Simulation summary

With r2SCAN+U, we obtain for orthorhombic MgFeMoO4 (Imma, No. 74) a maximum atomic magnetic moment μ_max of 3.76 Bohr magnetons.
With a test of r2SCAN's magnetic order (no splitting calculated), we obtain for tetragonal CeMnAsO (P4/nmm, No. 129) a HSE06 mean altermagnetic band splitting of 0.000 eV.
With r2SCAN+U, we obtain for CoRhF6 (P-1) a net spin moment of 0.50 μB per atom.
Calculations on monoclinic C6O2Cl4 (P2_1/c, No. 14) with r2SCAN+D4 yield a volume per atom of 16.7 Å³/atom. In the lab, it shows a volume of 17.01 Å³/atom (100 K, diffraction).
Calculations on tetragonal YbHF (P4/nmm, No. 129) with r²SCAN yield a volume per atom of 12.8 Å³/atom.
With r2SCAN+rVV10, we obtain for cubic TiTaNbMo (F-43m, No. 216) a volume per atom of 16.8 Å³/atom.
With r²SCAN, we obtain for BaPaTiTaO6 (P4/mmm) a volume per atom of 15.0 Å³/atom.
With r²SCAN, we obtain for orthorhombic TiTaN3 (Pnma, No. 62) a mass per unit volume of 9.50 g/cm^3, a cohesive energy per atom of 6.74 eV atom⁻¹ and a DOS(EF) of 0.053 per eV per atom.
Calculations on cubic Ni3CoO4 (Pm-3m, No. 221) with r2SCAN+U+rVV10 yield a maximum atomic magnetic moment μ_max of 2.57 Bohr magnetons, a saturation magnetic polarisation Js of 0.00 T and an energy of the lowest non-ferromagnetic order relative to the ferromagnetic state of -101 meV per magnetic atom.
With r2SCAN+rVV10, we obtain for Pd2HgSb2 (P63/mmc) a volume per atom of 21.6 Å³/atom.
Calculations on tetragonal ScZrBi (I4/mmm, No. 139) with r²SCAN yield a formation enthalpy of -0.57 eV atom⁻¹.
Calculations on tetragonal LiCdTl (I4mm, No. 107) with r²SCAN yield a volume per atom of 21.8 Å³/atom.